Computed values

We ran r2SCAN+U+rVV10 on orthorhombic Sr₃Ni₂O₅ (space group Immm) and found that its calculated energy band gap is 0.86 eV. We ran DD-RSH-CAM with spin-orbit coupling on rhombohedral CaZnTeSe (space group R3m) and found that its calculated energy band gap is 2.81 eV. We ran r2SCANh on CdWN2 (space group P63mc) and found that its calculated energy band gap is 0.00 eV. We ran r2SCAN+rVV10 on stannite Cu₂ZnGeTe₄ (no spin) and found that its calculated energy band gap is 0.00 eV. We ran r2SCAN+rVV10 on FeIn2S4 (space group P-3m1) and found that its calculated energy band gap is 0.43 eV. As measured, FeIn2S4 (alloy, Fd-3m) has a band gap of 1.45 eV (80 K, optical transmission). When tetragonal Na₅Tm₄Si₄O₁₆F (space group I4̄) is calculated with HSE06 (remark: 4f levels left out), the calculated energy band gap is 6.84 eV. When Nd2GaSe (space group Cmcm) is calculated with r2SCAN+rVV10 (remark: 4f levels left out), the calculated energy band gap is 0.00 eV. We ran HSE06 on tetragonal Li₂EuSiTe₄ (space group I4̄2m) and found that its calculated energy band gap is 1.21 eV. We ran DD-RSH-CAM with spin-orbit coupling on orthorhombic SrAg₂SnS₄ (space group I222) and found that its calculated energy band gap is 1.52 eV. When Ga3AlP4 (space group I-42m) is calculated with G0W0 with spin-orbit coupling, the calculated energy band gap is 2.43 eV. We ran HSE06 on trigonal FeAl₂Se₄ (space group P3̄m1) and found that its calculated energy band gap is 1.99 eV. When orthorhombic BiScO₄ (space group Cmmm) is calculated with G0W0 with spin-orbit coupling, the calculated energy band gap is 2.21 eV.